With rev-vdW-DF2, we obtain for hexagonal carborundum (P6₃/mmc, hexagonal) an atomic volume of 14.5 Å^3/atom. When SiC (R3m) is measured, the volume is 10.33 Å³/atom (diffraction).

With PET-OMat-S (machine-learned potential), we obtain for tetragonal dicobalt arsenide (P4/nmm, tetragonal) an atomic volume of 12.3 Å^3/atom. Measurements on Co2As (P-62m) find a volume of 12.40 Å³/atom (diffraction).

Calculations on tetragonal NbAlCa₂O₆ (P4/mmm, tetragonal) with MACE-MPA-0 (machine-learned potential) yield an atomic volume of 12.0 Å^3/atom.

With rev-vdW-DF2, we obtain for orthorhombic TaBiPb₂O₆ (Pmm2, orthorhombic) an atomic volume of 17.0 Å^3/atom.